Calculated properties

Calculations on CuRbH₂O₂ [C2, No. 5] (on the lattice of KCuH2O2) with PBE+U+D3(BJ) yield a mean electron effective mass of 0.70 m_e.

With PBEsol, we obtain for a 2D sheet of antimony(III) selenide (Sb₂Se₃) (+4% uniaxial strain along a shortest lattice vector, other dimensions held) a mean electron effective mass of 0.11 m_e.

Calculations on spinel cadmium indium sulfide with PBEsol yield a mean electron effective mass of 0.11 m_e. As measured, CdIn2S4 (Fd-3m) has an electron mass of 0.19 m_e (single crystal, density-of-states mass from Seebeck and Hall measurements).

Calculations on lead scandium niobate (Pb₂ScNbO₆) [P4/mmm, No. 123] with PBEsol (remark: doubtful) yield a mean electron effective mass of 0.43 m_e.

Calculations on K2NaAlF6 [Fm-3m] with GLLB-SC yield a mean electron effective mass of 0.61 m_e.

With TPSS, we obtain for potassium tetrafluoropalladate(II) (K₂PdF₄) [P4/mmm, No. 123] (remark: doubtful) a mean electron effective mass of 2.79 m_e.

With SCAN, we obtain for strontium aluminum titanium oxide (SrAl₂TiO₆) [I4̄2m, No. 121] a mean electron effective mass of 1.40 m_e.

Calculations on alpha-aluminum trifluoride with WC yield a mean electron effective mass of 0.56 m_e.

Calculations on SnSi3O8 [C2/m] (at 6 GPa) with PBEsol yield a mean electron effective mass of 0.39 m_e.

Calculations on matlockite-type SrFCl [P4/nmm, No. 129] (+1.5% uniaxial strain along [100]) with r²SCAN yield a mean electron effective mass of 0.54 m_e.

With GLLB-SC, we obtain for Ga₂B₃N₃P₂ [Cm, No. 8] (at 10 GPa) a mean electron effective mass of 0.45 m_e.

Calculations on boron nitride (BN) [Fmm2, No. 42] with rev-vdW-DF2 yield a mean electron effective mass of 0.48 m_e.